Simulation summary

1. A15 V3Au (Pm-3n, No. 223), substitutional tantalum impurity at the gold site (Ta_Au), on 1 of 8 sublattice sites: hybrid DFT (HSE06) substitutional energy -0.42 eV
2. BeCu2I4 (I-42m, No. 121), (101) slab, 21.0 Å slab: DFT (r2SCAN) surface energy per unit area 0.12 J/m^2
3. CaFeGaO4 (Cmcm, No. 63): DFT (PBEsol) maximum atom-resolved spin moment 3.637 μ_B
4. Ti6Al2P (P-62m), neutral Ti vacancy (13-fold site), 54-atom cell, from the pure elements: optB86b-vdW (remark: doubtful: it includes the strain energy of another functional's geometry) ΔE_f 2.88 eV
5. Sc2Pd2Sn (R-3m, No. 166), neutral scandium antisite on the palladium site (ScPd), 35 atoms per supercell: r2SCAN+D3(BJ)-ATM density of states within about 0.4 eV of the Fermi energy 0.454 states/eV per atom
6. In4GaP4As (I-4m2, No. 119), (100) slab, 6.2 Å slab: hybrid DFT (HSE06) electron affinity χ 4.54 eV
7. PtPdSi2 (P21/m, No. 11), neutral silicon vacancy (VSi) (site 2 of 2), 32 atoms per supercell: DFT (r2SCAN) average outward displacement of the defect's nearest neighbors -0.001 angstrom, maximum change in position of a host atom 0.162 angstrom
8. Ti5In6 (Immm, No. 71), (001) slab, 19.8 Å slab: WC (remark: doubtful: it includes the strain energy of another functional's geometry) surface energy per unit area 1.47 J/m^2
9. Hf4Nb2C3N3 (P2/m, No. 10), neutral hafnium vacancy (VHf) (site 1 of 2), 24 atoms per supercell: HISS density of states within about 0.4 eV of the Fermi energy 0.213 states/eV per atom
10. KBS2 (R-3c): BEEF-vdW (remark: doubtful: it includes the strain energy of another functional's geometry) enthalpy of formation -0.97 eV atom⁻¹
11. Rh7Pt (Fm-3m, No. 225), substitutional cobalt impurity at the platinum site (CoPt), on 1 of 4 sublattice sites: DFT (r2SCAN) density of states within about 0.4 eV of the Fermi energy 1.324 states/eV per atom, near-E_F spin polarization 2.28 %, maximum atom-resolved spin moment 2.164 μ_B
12. MgNi2Pd2Ag4 (Immm, No. 71): DFT (r2SCAN) (remark: doubtful: a missing or small moment may come from starting with too little spin, or none) density of states within about 0.4 eV of the Fermi energy 0.868 states/eV per atom
13. SrHfV2O8 (P-3m1, No. 164), neutral vanadium self-interstitial, 36 atoms per supercell: HISS (remark: doubtful) theoretical widest gap in the density of states around E_F 3.225 eV
14. Pb3CdSeTe3 (Pmmm, No. 47), neutral lead vacancy (VPb) (site 2 of 2), 32 atoms per supercell: B1WC total magnetic moment per cell 2 μ_B, maximum atom-resolved spin moment 0.158 μ_B
15. tin(IV) oxide (P-3m1, No. 164), isolated sheet, 1L: HSE06@PBE theoretical E_g^dir 4.973 eV; vs lab value: bulk SnO2 (P42/mnm): band gap = 3.59 eV
16. SiC (Amm2): GFN1-xTB (tight binding) theoretical widest gap in the density of states around E_F 0.964 eV, theoretical occupied-unoccupied gap 0.964 eV; vs lab value: SiC (4H, P63mc): band gap = 3.26 eV (300 K)
17. ZrRhNiIn (F-43m, No. 216), substitutional silver impurity at the indium site (AgIn), on 1 of 8 sublattice sites: DFT (PBEsol) substitutional energy 0.96 eV
18. CdCoOS, (100) film, about 11 Å thick (on the ordered crystal's own axes), with Zn for the outermost Cd: BEEF-vdW (remark: doubtful: the cells may differ in a second way, such as a distortion that only some of them made, so their differences needn't come from the stated change) density of states within about 0.2 eV of the Fermi energy 0.459 states/eV per atom, near-E_F spin polarization -68.21 %, maximum atom-resolved spin moment 2.276 μ_B
19. Sc2CdSnO6 (R3): B3LYP theoretical widest gap in the density of states around E_F 4.646 eV, theoretical occupied-unoccupied gap 4.646 eV
20. MoCo3Si5 (I-4m2, No. 119), neutral silicon antisite on the cobalt site (SiCo) (next to 8 Si), 36 atoms per supercell: DFT (PBEsol) density of states within about 0.4 eV of the Fermi energy 0.349 states/eV per atom
21. Mg2Pd5P2 (P4/mmm, No. 123), substitutional silver impurity at the palladium site (AgPd) (14-fold site), on 1 of 20 sublattice sites: DFT (PBEsol) density of states within about 0.4 eV of the Fermi energy 0.244 states/eV per atom
22. Cs2TcBr6, (110) thin film, thickness: approx. 11 Å, indexing: ordered cell, substitution: Cl for outermost Br: DFT (r2SCAN) theoretical E_gap 0.00 eV
23. Ba4MgCuGe4O14 (P-4, No. 81): DFT (PBEsol) (remark: doubtful) effective mass of electrons 6.35 mₑ
24. Ti4MnCo5 (P4/mmm, No. 123), (110) slab, 6.2 Å slab: DFT (r2SCAN) (remark: doubtful) surface energy per unit area 2.43 J/m^2